{"compound": "Al4SbAs3", "space_group": "#215", "system": "under biaxial strain of -0.75% in the (001) plane", "method": "GFN1-xTB (tight binding)", "volume per atom [A^3/atom]": 22.5}
{"compound": "Ge4Si", "space_group": "#12", "system": "under biaxial strain of -0.8% in the (100) plane", "method": "Tersoff (force field)", "volume per atom [A^3/atom]": 21.8}
{"compound": "Li4TiCrO6", "space_group": "#5", "method": "PBE+U", "volume per atom [A^3/atom]": 8.9}
{"compound": "GeSiO4", "space_group": "#65", "method": "LDA+U", "volume per atom [A^3/atom]": 8.5}
{"compound": "Cs2TiF6", "space_group": "P-3m1", "method": "PET-OMat-S+D3(BJ) (machine-learned potential)", "volume per atom [A^3/atom]": 18.8, "observed": "volume 18.59 Å³/atom (295 K, diffraction)"}
{"compound": "Na2KAlF6", "space_group": "#225", "method": "SevenNet-l3i5 (machine-learned potential)", "volume per atom [A^3/atom]": 15.6}
{"compound": "Si", "space_group": "Ia-3", "system": "+3% biaxial strain in the (001) plane", "method": "DFT-PBE", "volume per atom [A^3/atom]": 19.3, "observed": "unstrained Si (Ia-3): volume 18.26 Å³/atom (diffraction)"}
{"compound": "body-centered cubic Ta", "system": "under biaxial strain of +4.5% in the (110) plane", "method": "optB88-vdW", "volume per atom [A^3/atom]": 18.8, "observed": "unstrained Ta (Im-3m): volume 18.06 Å³/atom (diffraction)"}
{"compound": "AgInB2C2", "space_group": "#164", "system": "at 3 GPa", "method": "DFT-PBEsol", "volume per atom [A^3/atom]": 10.7}
{"compound": "Al4S3Se3", "space_group": "#10", "system": "uniaxially strained by +1.5% along [100]", "method": "MACE-MPA-0+D3(BJ) (machine-learned potential)", "volume per atom [A^3/atom]": 19.8}
{"compound": "GeSi2O6", "space_group": "C222", "system": "-1% biaxial strain in the (001) plane", "method": "DFT-PBEsol", "volume per atom [A^3/atom]": 14.5}
{"compound": "CdTe", "space_group": "#181", "system": "uniaxially strained by -2% along [0001]", "method": "DFT-PBE", "volume per atom [A^3/atom]": 32.7, "observed": "unstrained CdTe (F-43m): volume 34.01 Å³/atom (diffraction)"}
{"compound": "RbMg2BO3F2", "space_group": "#155", "method": "SevenNet-l3i5 (machine-learned potential)", "volume per atom [A^3/atom]": 18.1}
{"compound": "h-BN", "space_group": "#194", "system": "under biaxial strain of +1.5% in the (0001) plane", "method": "r2SCAN+rVV10", "volume per atom [A^3/atom]": 9.1, "observed": "unstrained BN (P63/mmc): volume 9.04 Å³/atom (diffraction)"}
{"compound": "BaPd2Bi2", "space_group": "P4/mmm", "method": "DFT-PBEsol", "volume per atom [A^3/atom]": 26.7}
{"compound": "SrPbTiSnO6", "space_group": "Pmm2", "method": "DFT (LDA)", "volume per atom [A^3/atom]": 12.5}